{"compound": "B31 NiSi (001)", "system": "10.9 Å film", "method": "MACE-MPA-0 (machine-learned potential)", "surface energy [J/m2]": 1.89}
{"compound": "hexagonal FeCo2 (11-20)", "space_group": "P-6m2", "system": "6.1 Å film", "method": "GGA-PBEsol", "mean distance to the nearest neighbour [Å]": 2.373, "distance between the film's outermost nuclei [Å]": 5.008, "shortest distance between two atoms [Å]": 2.330}
{"compound": "K3SbSe4", "space_group": "R3c", "method": "r2SCAN meta-GGA", "hole mass (harmonic mean over directions) [m_e]": 1.313}
{"compound": "Rb2Sn4Cl5Br5", "space_group": "Cm", "method": "GGA-PBE", "mean electron effective mass [m_e]": 0.58}
{"compound": "hexagonal LiBr", "space_group": "P63/mmc", "system": "Li_i× center, 48-atom cell", "method": "GGA-PBE", "remark": "doubtful", "net spin moment of the cell [μB]": 0.248, "largest spin moment on one atom [μB]": 0.004}
{"compound": "orthorhombic ZrO2 (001)", "space_group": "Pnma", "system": "19.4 Å film", "method": "GGA-PBEsol", "computed smallest direct gap [eV]": 3.852, "lab value": "bulk ZrO2 (monoclinic, P21/c): smallest direct gap = 5.3 eV (electron energy loss spectroscopy)"}
{"compound": "D0c Pt3Al (101)", "system": "6.7 Å film", "method": "GGA-PBEsol", "density of states within about 0.2 eV of the Fermi level [states/eV per atom]": 0.869}
{"compound": "face-centered cubic Ru (001)", "system": "16.9 Å film", "method": "DFT-LDA", "remark": "doubtful: it includes the strain energy of another functional's geometry", "surface energy [J/m2]": 3.68}
{"compound": "cubic LiAg2Cd (110)", "space_group": "Fm-3m", "system": "9.1 Å film", "method": "PET-OMat-S (machine-learned potential)", "surface energy [J/m2]": 0.61}
{"compound": "monoclinic Na2Cu2TeO6", "space_group": "C2/m", "method": "r2SCAN meta-GGA", "lattice constant a [Å]": 5.777, "lattice constant b [Å]": 8.648, "lattice constant c [Å]": 5.939, "lab value": "a = 5.706, b = 8.675, c = 5.938 Å (single crystal, single-crystal X-ray diffraction, on the paper's own axes)"}
{"compound": "trigonal WVS2Se2", "space_group": "P3m1", "method": "r2SCAN+D3(BJ)", "density of states within about 0.4 eV of the Fermi level [states/eV per atom]": 0.186, "spin polarisation near the Fermi level [%]": -43.51, "largest spin moment on one atom [μB]": 1.034}
{"compound": "δ-NbNi3 (100)", "system": "8.5 Å film", "method": "DFT-LDA", "work function [eV]": 4.80}